crystal & space group & functional & remark & result & measured \\
\hline
CaZrBi$_2$ & R$\bar{3}$m & HSE12s & - & C13 39.42 GPa; C33 81.13 GPa; C44 41.89 GPa; Poisson's ratio ν$_H$ in the Hill approximation 0.262; isotropic aggregate V$_P$ 3.490 km/s; shear sound speed (polycrystalline) 1.983 km/s & - \\
Ba$_4$SrAu$_2$S$_4$O$_4$ & Immm & DFT (LDA) & doubtful: it includes the strain energy of another functional's geometry & formation energy from the elements -1.8 eV atom⁻¹ & - \\
BeCdPb$_2$Bi$_4$ & I$\bar{4}$ & DFT-HSE06 & - & atomic volume 36 Å3/atom & - \\
TiVMoSnS$_8$ & P2/m & rVV10 & - & compression modulus 42 GPa & - \\
ScRhNiCd & F$\bar{4}$3m & DFT-r2SCAN & - & atomic volume 16 Å3/atom & - \\
Mg$_3$Ni$_5$PdSb$_3$ & Imm2 & GAM & - & density of states within about 0.4 eV of the Fermi energy 0.446 states/eV per atom; ΔH$_{mix}$ relative to MgPd$_2$Sb (Fm$\bar{3}$m) and MgNi$_2$Sb (Fm$\bar{3}$m) 18.03 meV atom⁻¹ & - \\
ilmenite-type ZnSnO$_3$ & R$\bar{3}$ & DFT-r2SCAN & - & calculated energy band gap 2.2 eV & optical gap = 3.7 eV (at an unstated temperature, by optical absorption) \\
TiNbSi & I4mm & DFT-HSE06 & doubtful: it includes the strain energy of another functional's geometry & formation energy from the elements -0.5 eV atom⁻¹ & - \\